At the r²SCAN level, CaSnN2 [R-3m] shows a ρ of 5.94 g/cc, a ΔE vs. competing phases of -85 meV per atom and an E_coh per atom of 4.33 eV per atom.
According to r2SCAN+rVV10, LiNbNi2Bi2 [I-42d] has a formation energy of -0.24 eV per atom.
At the r²SCAN level, triclinic BiNbO4 (remark: without LO-TO splitting) shows a highest Γ-point phonon frequency of 885 1/cm. In the lab, it shows a highest zone-centre phonon of 900 cm⁻¹ (powder, Raman scattering at room temperature).
At the r²SCAN level, YCuO3 [P6_3/mmc] shows a daylight transmittance at a film thickness of 200 nm of 0.0 %.
According to r²SCAN, Bi2O3 [P-3m1] has an optical permittivity ε_opt of 7.66.
At the a learned potential, quasi-harmonic to first order, on a structure that the potential relaxed and DFT didn't level, ScZr3Nb2Sn3 [P6_3/mcm] shows an axial thermal expansivity (1/c)(dc/dT) at 300 K from an ML potential of 12.0 10⁻⁶/K.
According to r²SCAN, ReAl4 [Im-3m] has a ρ of 5.03 g/cc, a ΔE vs. competing phases of 187 meV per atom, an E_coh per atom of 4.50 eV per atom and a DOS at E_F of 0.43 per eV per atom. Measurements on ReAl4 (phase not stated) find a density of 6.485 g/cm³ (X-ray).
According to r²SCAN, ScAuGe [P6_3mc] has a volume of 18.6 Å³ per atom. When ScAuGe (P63mc) is measured, the volume is 18.34 Å³/atom (diffraction).
According to PBEsol, Reuss's bound at 300 K, Zr3Nb6Ge2C7 [R-3m] has a PBEsol Reuss bulk modulus K_R at 300 K of 224.9 GPa.
At the r2SCAN+rVV10 level, Na3SbTe4 [I-43m] shows a ρ of 4.58 g/cc, a ΔE vs. competing phases of 58 meV per atom and an E_coh per atom of 2.66 eV per atom.
At the vdW-DF-cx level, ErTeI [Pmmn] (remark: 4f moments left out) shows a magnetization M of 0.00 μB/atom.
According to r²SCAN, V2B2P [P-6m2] has a formation energy of -0.86 eV per atom.